{"compound": "cubic spinel CuO4Rh2", "system": "at a pressure of 9 GPa", "method": "MACE-MPA-0 (machine-learned potential)", "average volume per atom [Å^3/atom]": 11, "expt.": "CuO4Rh2 (I41/amd) at ambient pressure: volume = 10.76 Å³/atom (295 K, diffraction)"}
{"compound": "orthorhombic Ge2N2O", "space_group": "Cmc21", "method": "DFT-PBE", "average volume per atom [Å^3/atom]": 14, "expt.": "volume = 13.68 Å³/atom (diffraction)"}
{"compound": "tetragonal BCaNSi", "space_group": "P4/nmm", "method": "optB88-vdW", "average volume per atom [Å^3/atom]": 13}
{"compound": "RbKCu2O4", "space_group": "Amm2", "system": "-0.8% biaxial strain in the (001) plane", "method": "MACE-MPA-0+D3(BJ) (machine-learned potential)", "remark": "doubtful: it relaxed to a cell whose proportions differ from the given one's by over 8%", "average volume per atom [Å^3/atom]": 18}
{"compound": "ilmenite cadmium metastannate", "space_group": "R-3", "method": "PBE+D3(BJ)", "average volume per atom [Å^3/atom]": 13}
{"compound": "tetragonal lanthanum oxyfluoride", "method": "MACE-MPA-0 (machine-learned potential)", "average volume per atom [Å^3/atom]": 16, "expt.": "volume = 16.32 Å³/atom (diffraction)"}
{"compound": "wolframite-type ScNbO4", "space_group": "P2/c", "method": "MACE-MPA-0 (machine-learned potential)", "average volume per atom [Å^3/atom]": 12}
{"compound": "orthorhombic Ag3Al2Ni3", "space_group": "Pmm2", "system": "(001) in-plane biaxial strain of +1%", "method": "DFT-PBE", "average volume per atom [Å^3/atom]": 14}